Simulation summary

La2In2TeSe3 (Pm) was studied in hybrid DFT (HSE06), where its formation energy equals -1.5 eV atom⁻¹.
Al3Cu2Ba (P6/mmm) was studied in DFT (r2SCAN), where its cell volume per atom equals 19 Å^3/atom.
BaV2PdO8 (P-3) (-1% biaxial strain in the (11-20) plane) was studied in DFT (r2SCAN), where its calculated minimum direct energy gap equals 2.192 eV.
4H-ZnS (P63mc) (under uniaxial strain of -0.8% in the [0001] direction) was studied in PET-OMAD-S (machine-learned potential), where its isotropic average of the lattice thermal conductivity tensor at 300 K equals 36.93 W/(m K), its κ_lat ⊥ c at 300 K equals 38.40 W/(m K), its c-axis κ_lat at 300 K equals 33.99 W/(m K) and its direction-averaged lattice contribution to the thermal conductivity at 300 K with every element isotopically pure equals 41.78 W/(m K). As measured, unstrained ZnS (phase not stated) has a thermal conductivity of 27 W/(m K) (grade ZnS(m)). As measured, unstrained ZnS (wurtzite, P63mc) has a thermal conductivity of 27 W/(m K) (in the basal plane). As measured, unstrained ZnS (zincblende, F-43m) has a thermal conductivity of 0.26 W/(cm K) (300 K).
Within DFT (PBEsol), Mg3BN3 (P4/mmm) is found to have an incompressibility of 120 GPa.
Within vdW-DF-C09, B6Si (R-3m) is found to have a N(E) within ~0.4 eV of EF of 0.152 states/eV per atom.
CdK2SiTe4 (I-42m) was studied in DFT (r2SCAN), where its a-axis length equals 8.632 angstrom, its lattice constant c equals 7.234 angstrom, its density equals 4.493 g cm⁻³, its average nearest-neighbor distance ⟨dNN⟩ equals 2.847 angstrom, its smallest first-neighbour distance of cadmium equals 2.872 angstrom and its longest center-to-vertex distance in the Cd coordination polyhedron equals 2.872 angstrom.
Within HISS, Al3Fe2Ca (P4/mmm) (keeping the CaRu2Al3 lattice) is found to have a calculated band gap of 0.0 eV.
IrPbNaH6 (P3m1) was studied in DFT (LDA), where its second-order elastic constant C13 equals 13.23 GPa, its second-order elastic constant C33 equals 31.05 GPa, its second-order elastic constant C44 equals 1.40 GPa and its VRH Poisson's ratio equals 0.372.
wolframite WNiO4 was studied in PBEsol+SOC (remark: not the ground state), where its largest single-site spin moment (m_max) equals 1.527 μ_B and its largest orbital moment magnitude on any atom equals 0.158 μ_B. Measurements on it find an ordered moment of 2.25 μB (single crystal, for Ni, single-crystal neutron diffraction).
Within LAK, SnInCu2Pd4 (Cmmm) (remark: doubtful: it includes the strain energy of another functional's geometry) is found to have a ΔE_mix vs. I4/mmm Pd2CuIn and I4/mmm Pd2CuSn of -3.063 meV per atom.
Within PET-MAD-S 1.6 (machine-learned potential), B5P2As2Sb (R3m) is found to have a formation energy of -0.1 eV atom⁻¹.